First-principles data

1. ZnCd3Te4 (P3m1): HSE06 theoretical smallest valence-to-conduction band gap at the same k-point 1.564 eV
2. K$_{3}$RbSeTe (R3m): MACE-MPA-0 (machine-learned potential) transverse wave speed c$_{T}$ in a polycrystalline solid 1.664 km/s, Debye temperature from elastic constants 155.7 K
3. Eu$_{2}$O$_{2}$S (P$\bar{3}$m1): PBEsol atomic volume 17 Å3/atom
4. Sn$_{2}$Hg$_{2}$ZnS$_{5}$ (I$\bar{4}$m2): r2SCAN atomic volume 27 Å3/atom
5. 3C-SiC (F$\bar{4}$3m), shear strain of +0.75% between the [110] and [001] directions: r2SCAN average nearest-neighbor distance 1.882 Å, shortest C nearest-neighbour distance 1.882 Å, first-shell C bond distance (max.) 1.890 Å
6. RbIn$_{2}$ (Imma): HSE06 (remark: without LO-TO splitting) highest Γ-point phonon frequency 114 cm^-1
7. Li$_{2}$Zn$_{3}$Al (R$\bar{3}$m): PET-MAD-S 1.6 (machine-learned potential) atomic volume 16 Å3/atom
8. Ti$_{3}$C$_{2}$N (P$\bar{3}$m1): OFR2 theoretical bandgap energy 0.0 eV
9. Cu$_{2}$In$_{2}$Sn (P$\bar{3}$m1): PBEsol E$_{form}$ 0.1 eV per atom
10. TiRh (P2/m): PET-OMat-S (machine-learned potential) (remark: without LO-TO splitting) highest Γ-point phonon frequency 260 cm^-1
11. LaGaSi$_{2}$ (P$\bar{3}$m1): PBEsol bulk elastic modulus 80 GPa
12. Cs$_{2}$AgRhCl$_{6}$ (Fm$\bar{3}$m): TM reciprocal of the direction-averaged inverse hole effective mass 3.020 m0
13. La$_{2}$Al$_{2}$Se$_{3}$S (Pm): r2SCAN highest zone-center phonon frequency of the computed cell 353.3 cm^-1
14. Cs$_{2}$AgSb (Cmcm): LAK E$_{form}$ -0.5 eV per atom
15. Mo$_{3}$Al$_{5}$ (Cmmm): r2SCAN atomic volume 15 Å3/atom
16. Ca$_{2}$Zn$_{2}$S$_{3}$Se (Pm): HISS+SOC theoretical smallest valence-to-conduction band gap at the same k-point 2.976 eV
17. HfNb2Si2C5 (R3m): PET-OMat-S (machine-learned potential) lowest zone-center optical phonon frequency (negative if imaginary) 38.12 cm^-1
18. HfNb$_{2}$C (Cmmm): PBEsol E$_{form}$ -0.4 eV per atom
19. Cd$_{3}$SnSe$_{4}$ (I$\bar{4}$2m), uniaxially strained by +2% along [100], zero transverse strain: PBEsol (remark: without LO-TO splitting) highest Γ-point phonon frequency 169 cm^-1
20. MgRhNiIn (F$\bar{4}$3m): HSE06 bulk elastic modulus 136 GPa
21. CsMgCuSe$_{2}$ (Cmme): LDA (remark: doubtful) reciprocal of the direction-averaged inverse hole effective mass 1.010 m0
22. rock-salt InSe: optB88-vdW (remark: without LO-TO splitting) highest Γ-point phonon frequency 92 cm^-1; vs observed: InSe (gamma (layered), R3m): highest zone-centre phonon = 227 cm⁻¹ (Raman)
23. Ti$_{2}$CGe MAX phase, biaxially strained by +1% in the (10$\bar{1}$0) plane: HSE06 near-Fermi-level density of states (DOS, window half-width ≈ 0.2 eV) 0.296 states/eV per atom, E(ε) − E(0) 3.203 meV atom⁻¹, average in-plane stress (σ$_{xx}$ + σ$_{yy}$)/2 (tensile > 0) 3.843 GPa
24. ScIr$_{2}$Al$_{3}$ (P6/mmm): PBEsol E$_{form}$ -0.7 eV per atom
25. V$_{2}$Sn (I4/mmm): GAM atomic volume 16 Å3/atom
26. InGa$_{2}$Al$_{3}$As$_{6}$ (P3m1), biaxially strained by +3% in the (0001) plane: PBEsol theoretical smallest valence-to-conduction band gap at the same k-point 0.258 eV
27. Mg4SiGeO8 (P3m1): PBEsol electron effective mass m* 0.41 m0
28. Ga5N2As3 (Imm2): LDA E$_{form}$ -0.3 eV per atom
29. ZrTiV2S8 (C2/m): PBEsol+DMFT maximum dynamically screened moment of a d shell in the paramagnetic state 0.759 μB, largest instantaneous d-shell magnetic moment 1.877 μB, quasiparticle mass enhancement 1.574
30. Sc3RhNi2 (P4/mmm): HSE06 theoretical bandgap energy 0.0 eV
31. AgAl$_{2}$O$_{3}$Cl (Cm): HSE06 (remark: without LO-TO splitting) highest Γ-point phonon frequency 890 cm^-1
32. Ni2Te (Cmcm): optB86b-vdW near-Fermi-level density of states (DOS, window half-width ≈ 0.2 eV) 1.114 states/eV per atom